{"formula": "Heusler Ag2InLi", "expt.": "volume = 17.72 Å³/atom (diffraction)", "xc": "PET-OMat-S (machine-learned potential)", "V/N [Å3/atom]": 18.4}
{"formula": "Hf3N4Ti5", "sg": "Amm2, No. 38", "xc": "r²SCAN", "computed E_gap [eV]": 0.00}
{"formula": "CuSe2Zn", "sg": "R3m, No. 160", "xc": "GGA-PBE", "a [Å]": 3.963, "c-axis lattice parameter [Å]": 19.59}
{"formula": "SrZn2Sb2", "sg": "P-3m1", "expt.": "a = 4.5, c = 7.716 Å (diffraction)", "xc": "GGA-PBEsol", "a [Å]": 4.476, "c-axis lattice parameter [Å]": 7.603}
{"formula": "w-BN(10-10) slab", "sg": "P63mc, No. 186", "case": "t_film = 8.9 Å", "xc": "PET-OMat-S (machine-learned potential)", "specific surface energy [J m⁻²]": 2.04}
{"formula": "Ge3N8Si3", "sg": "R3, No. 146", "case": "neutral Ge vacancy defect (VGe), 28-atom simulation cell", "xc": "GGA-PBEsol", "average nearest-neighbor outward relaxation at the defect site [Å]": 0.000, "largest displacement of a host atom [Å]": 0.121}
{"formula": "Al2GaO6Sc", "sg": "R3, No. 146", "xc": "r²SCAN+rVV10", "electron effective mass m* [m_e]": 0.51}
{"formula": "Pb6TeSe2S3", "sg": "C2/m", "xc": "PET-OMAD-S (machine-learned potential)", "V/N [Å3/atom]": 27.9}
{"formula": "Au2InSbSn2", "sg": "P-4m2, No. 115", "case": "neutral Sn on the Sb site (SnSb), 24-atom cell, chemical potentials of the pure elements", "xc": "GGA-PBEsol", "formation enthalpy [eV]": -0.31}
{"formula": "luzonite-type Ga3InP4", "sg": "P-43m, No. 215", "xc": "MACE-MPA-0 (machine-learned potential)", "longitudinal sound velocity v_l (polycrystalline) [km/s]": 5.627, "transverse wave speed c_T in a polycrystalline solid [km/s]": 3.113, "Debye temperature Θ_D from the average sound velocity [K]": 366.5}
{"formula": "HfO2", "sg": "P42/nmc", "case": "(100) surface, 5.3 Å film", "xc": "GGA-PBE", "ionization energy [eV]": 4.58}
{"formula": "D019 Co3W", "xc": "AM05", "remark": "doubtful: the average over energy may be far from the value at the Fermi level itself, and can even change the other way", "electronic DOS in a window of about ±0.4 eV centered on the Fermi energy [states/eV per atom]": 0.930}